{"formula": "C22H17N", "sg": "C2", "case": "under 1 GPa pressure", "xc": "HSE06+D3", "calculated energy band gap [eV]": 3.66}
{"formula": "scheelite-type BaMoO4", "sg": "I4_1/a", "case": "under biaxial strain of -1.5% in the (001) plane", "experimental value": "unstrained BaMoO4 (I41/a): band gap 4.43 eV (Urbach fit of absorption edge)", "xc": "GGA-PBEsol", "calculated energy band gap [eV]": 4.09}
{"formula": "ordered CaHf0.5Ti0.5O3", "sg": "I4/m", "case": "uniaxially strained by +0.8% along [100]", "xc": "GGA-PBEsol", "calculated energy band gap [eV]": 2.91}
{"formula": "ordered Sn0.4Ge0.6Se0.4Te0.6", "sg": "Imm2", "xc": "HSE", "calculated energy band gap [eV]": 0.18}
{"formula": "Mg3Nb6O11", "sg": "P-3m1", "xc": "MN12-SX", "calculated energy band gap [eV]": 1.31}
{"formula": "ordered RbMg0.5Cd0.5F3", "sg": "Fm-3m", "case": "under biaxial strain of +1% in the (001) plane", "xc": "r²SCAN", "calculated energy band gap [eV]": 5.91}
{"formula": "Ti2Pt3", "sg": "Cmcm", "case": "uniaxial [001] strain of +2.4%, laterally clamped", "xc": "GGA-PBEsol", "calculated energy band gap [eV]": 0.00}
{"formula": "LiMgCoPb", "sg": "F-43m", "case": "cell parameters taken from LiMgPtPb", "xc": "r²SCAN", "calculated energy band gap [eV]": 0.00}
{"formula": "SrAl2ZrO6", "sg": "R32", "xc": "HSE", "calculated energy band gap [eV]": 5.05}
{"formula": "C10H4Cl2N2S", "sg": "P-1", "case": "under 6 GPa pressure", "xc": "DFT-LDA", "calculated energy band gap [eV]": 1.11}
{"formula": "InAuSn", "sg": "I4/mmm", "xc": "OFR2", "calculated energy band gap [eV]": 0.00}
{"formula": "NiGaF6", "sg": "R-3", "case": "alternating spin-up and spin-down (10-11) planes", "xc": "HSE", "remark": "doubtful: the cells may be in different spin or electronic states, so their differences needn't come from the stated change", "calculated energy band gap [eV]": 2.88}
{"formula": "Ru6PtPd", "sg": "Fm-3m", "xc": "v2-sregTM", "calculated energy band gap [eV]": 0.00}
{"formula": "ZrSnTe4", "sg": "Cmc2_1", "xc": "rev-vdW-DF2", "remark": "doubtful: the gap is so narrow that the bands may be crossed or inverted", "calculated energy band gap [eV]": 0.07}
{"formula": "Hg3Zn3SSe5", "sg": "P3m1", "case": "on the lattice of Hg3Cd3SSe5", "xc": "HSEsol", "calculated energy band gap [eV]": 0.32}
{"formula": "CN6O", "sg": "Pnma", "xc": "rev-vdW-DF2", "calculated energy band gap [eV]": 3.47}
{"formula": "Hf2Sn3S2Se8", "sg": "P3m1", "xc": "HSE06+D3", "calculated energy band gap [eV]": 1.23}
{"formula": "Co4Au5In", "sg": "P4/mmm", "case": "cell parameters taken from Co4Pt5In", "xc": "r²SCAN", "calculated energy band gap [eV]": 0.00}
{"formula": "UB2C", "sg": "Pmma", "experimental value": "UB2C (β, rhombohedral, R-3m): band gap 0 eV (a metal, no gap)", "xc": "PBEsol+U", "calculated energy band gap [eV]": 0.00}
{"formula": "ilmenite-type MgGeO3", "sg": "R-3", "case": "-1% uniaxial strain along [0001]", "experimental value": "unstrained MgGeO3 (Pbca): optical gap 5.68 eV (polycrystal, 295 K, diffuse reflectance)", "xc": "r2SCAN+rVV10", "calculated energy band gap [eV]": 4.87}
{"formula": "C14H8Se2", "sg": "P2_1/c", "case": "under 1.5 GPa pressure", "xc": "GW (G0W0 from PBE)", "calculated energy band gap [eV]": 3.88}
{"formula": "CuInSn", "sg": "F-43m", "case": "-1% uniaxial strain along [100]", "xc": "r²SCAN", "calculated energy band gap [eV]": 0.00}
{"formula": "CoO", "sg": "P6_3mc", "xc": "GGA-PBEsol", "remark": "not the ground state", "calculated energy band gap [eV]": 0.00}
{"formula": "VMnIrRh", "sg": "Pmmm", "xc": "r²SCAN", "remark": "doubtful", "calculated energy band gap [eV]": 0.00}
{"formula": "SnZnHf2O6", "sg": "R3", "xc": "HSE", "calculated energy band gap [eV]": 3.91}
{"formula": "ordered AlTe0.25Se0.5S0.25", "sg": "P3m1", "xc": "PBEsol+D3(BJ)", "calculated energy band gap [eV]": 0.67}
{"formula": "ordered GeSe0.75Te0.25", "sg": "Pm", "xc": "HSE", "calculated energy band gap [eV]": 1.04}
{"formula": "PtRhNiAl3", "sg": "P4mm", "case": "uniaxially strained by +2.4% along [110]", "xc": "r2SCAN+rVV10", "calculated energy band gap [eV]": 0.00}
{"formula": "RhSbS", "sg": "Pmn2_1", "case": "uniaxially strained by +1.5% along [100]", "xc": "HSE", "calculated energy band gap [eV]": 0.67}
{"formula": "Ba2FeTaO6", "sg": "Fm-3m", "case": "ordered P4/mmm structure with 100% unlike-atom pairs", "xc": "HSE", "remark": "not the ground state", "calculated energy band gap [eV]": 2.80}
{"formula": "ordered In0.75Ga0.25P0.25As0.75", "sg": "Cm", "case": "under biaxial strain of -2% in the (001) plane", "xc": "evGW@r2SCAN", "calculated energy band gap [eV]": 0.74}
{"formula": "NbIrCoCu", "sg": "F-43m", "xc": "vdW-DF-cx", "calculated energy band gap [eV]": 0.00}